Computed values

In2Al3GaAs4P2 (Cm) was studied in PET-OMat-S+D3(BJ) (machine-learned potential), where its mean atomic volume equals 24 Å3/atom.

Within r²SCAN, Ga3Rh6Zr2Hf (Immm) (at 7.5 GPa) is found to have a mean atomic volume of 15 Å3/atom.

Within MACE-MPA-0 (machine-learned potential), SnZnCu2S2Te2 (Fmm2) is found to have a mean atomic volume of 25 Å3/atom.

Experiment gives ZnWO4 (P2/c) a volume of 11.03 Å³/atom (diffraction). ZnWO4 (I41/a) was studied in PET-OMAD-S (machine-learned potential), where its mean atomic volume equals 11 Å3/atom.

Within HSE, WVNbTi (F-43m) (at 1.5 GPa) is found to have a mean atomic volume of 16 Å3/atom.

Experimentally, SeO2 (P42/mbc) has a volume of 14.58 Å³/atom (139 K, diffraction). selenium dioxide (SeO2) (Fdd2) was studied in GGA-PBEsol, where its mean atomic volume equals 14 Å3/atom.

ZnCaBaSb2 (Cmc21) was studied in SevenNet-0 (machine-learned potential), where its mean atomic volume equals 32 Å3/atom.

Within GGA-PBEsol, CuPtSr2 (R3m) is found to have a mean atomic volume of 31 Å3/atom.

Within SevenNet-l3i5 (machine-learned potential), CaSc2Au3 (P4/mmm) is found to have a mean atomic volume of 21 Å3/atom.

CsSbI6 (R-3m) was studied in HSE, where its mean atomic volume equals 47 Å3/atom.

Within PBEsol+D3(BJ), HgLiBr3 (C2/m) (-1% biaxial strain in the (001) plane) is found to have a mean atomic volume of 26 Å3/atom.

Within GGA-PBEsol, MgBeSe2 (Cm) is found to have a mean atomic volume of 21 Å3/atom.

ZrNbCSn (P-3m1) was studied in SG4, where its mean atomic volume equals 16 Å3/atom.

Within LDA, WCaSrBaO6 (F-43m) is found to have a mean atomic volume of 14 Å3/atom.

As measured, CaGeP2O8 (C2/c) has a volume of 11.48 Å³/atom (293 K, diffraction). CaGeP2O8 (C2/m) was studied in SCAN+rVV10, where its mean atomic volume equals 11 Å3/atom.

half-Heusler PtTiGe (-0.75% uniaxial strain along [110]) was studied in GGA-PBEsol, where its mean atomic volume equals 17 Å3/atom.

Within SevenNet-0 (machine-learned potential), Zn3NbTi2 (P4/mmm) is found to have a mean atomic volume of 16 Å3/atom.

Within GFN1-xTB (tight binding), PbGe5Si2 (Pmm2) is found to have a mean atomic volume of 26 Å3/atom.

Within vdW-DF2, GaZn2LiSe4 (I-42m) is found to have a mean atomic volume of 25 Å3/atom.

Within mBEEF, In3CuNi2 (P-3m1) is found to have a mean atomic volume of 15 Å3/atom.

Experiment gives CuAu (P4/mmm) a volume of 14.39 Å³/atom (diffraction). Within r²SCAN, CuAu (Pmma) is found to have a mean atomic volume of 15 Å3/atom.

AlMn2Ge (I4mm) was studied in HSEsol, where its mean atomic volume equals 13 Å3/atom.

Within LDA, SnGe3Si6 (I-4m2) (-3% uniaxial strain along [110]) is found to have a mean atomic volume of 21 Å3/atom.

SnPbSeS (Pmm2) was studied in PET-OMat-S (machine-learned potential), where its mean atomic volume equals 28 Å3/atom.